Calculated properties

| Compound | Space group | Method | Remark | Heat of formation [eV atom⁻¹] | lab value |
|---|---|---|---|---|---|
| CSi3 | Cm | LDA | doubtful: it includes the strain energy of another functional's geometry | 0.4 | - |
| GeHgSTe | P4/mmm | r2SCAN | - | 0.0 | - |
| Ge2SbAlTe5 | P3m1 | LDA | - | -0.2 | - |
| Hf1 K1 La1 Nb1 O6 | No. 216 | MACE-MPA-0 (machine-learned potential) | - | -3.1 | - |
| Hf2TaC3 | P-3m1 | PBEsol | - | -0.9 | - |
| Ru3Co2Ni | P-3m1 | optB86b-vdW | doubtful: it includes the strain energy of another functional's geometry | 0.3 | - |
| Co3Pd | P-6m2 | MACE-MPA-0 (machine-learned potential) | - | 0.1 | - |
| PbSi4C5 | P3m1 | PET-OMAD-S (machine-learned potential) | - | 0.2 | - |
| MgZn2S3 (magnesium zinc sulfide) | No. 9 | PBEsol+D3(BJ) | doubtful: it includes the strain energy of another functional's geometry | -1.1 | - |
| intermetallic RuRh | No. 187 | MACE-MPA-0 (machine-learned potential) | - | 0.0 | - |
| Ba1 F2 I2 Mg1 | No. 8 | PET-MAD-S 1.6 (machine-learned potential) | - | -2.9 | - |
| CsCl-type CaTl | No. 221 | MACE-MPA-0 (machine-learned potential) | - | -0.5 | formation enthalpy -39 kcal/mol (CsCl type, 298 K) |
| Al5 B1 P6 | No. 156 | r2SCAN | - | -0.5 | - |
| Ga2Te3 (gallium telluride) | No. 166 | PBE+D3(BJ) | - | -0.2 | Ga2Te3 (α, F-43m): formation enthalpy -239 kJ/mol |
| intermetallic Ca4Ni19In5 | No. 6 | PBE | - | -0.2 | - |
| MnFePt2 | Pmmm | PBE | doubtful: it includes the strain energy of another functional's geometry | -0.3 | - |
| Ge4 S1 Se1 Te2 | No. 6 | rSCAN | doubtful: it includes the strain energy of another functional's geometry | -0.1 | - |
| Ba4La2Co6O13 (barium lanthanum cobalt oxide) | No. 69 | PBE+U | - | -2.3 | - |
| AgInW2O8 (silver indium tungsten oxide) | No. 3 | r2SCAN | doubtful: it includes the strain energy of another functional's geometry | -2.0 | - |
| brannerite-type CdV2O6 | No. 12 | r2SCAN | doubtful: it includes the strain energy of another functional's geometry | -2.3 | - |
| C1 Si1 Sn1 | No. 156 | PBE | doubtful: it includes the strain energy of another functional's geometry | 1.0 | - |
| Ti3AlN4 (titanium aluminum nitride) | No. 221 | PBEsol | doubtful: it includes the strain energy of another functional's geometry | -1.9 | - |
| MgSnP2 (magnesium tin phosphide) | No. 160 | r2SCAN | doubtful | -0.3 | - |
| intermetallic PtNi3Zn4 | No. 146 | PBE | - | -0.2 | - |
| InGaO3 | Pm-3m | PBE | - | -1.1 | - |
| S2 Se2 W1 Zr1 | No. 6 | PET-OMat-S (machine-learned potential) | doubtful: it includes the strain energy of another functional's geometry | -0.9 | - |
| cubic K2PtBr6 | - | revPBE | - | -1.0 | formation enthalpy -1021.3 kJ/mol (298 K) |
| Re1 S5 Se3 W3 | No. 156 | r2SCAN+D3(BJ)-ATM | - | -0.7 | - |
| M-YTaO4 | No. 15 | MACE-MPA-0 (machine-learned potential) | - | -3.4 | formation enthalpy -2067 kJ/mol (powder, 298 K, oxide melt solution calorimetry) |
| As1 In3 P2 | No. 119 | PBE | - | -0.2 | - |
| TaNb2N3 (tantalum niobium nitride) | No. 187 | PBE | - | -1.2 | - |
| As1 Fe1 O2 S1 | No. 25 | rev-vdW-DF2 | - | -0.5 | - |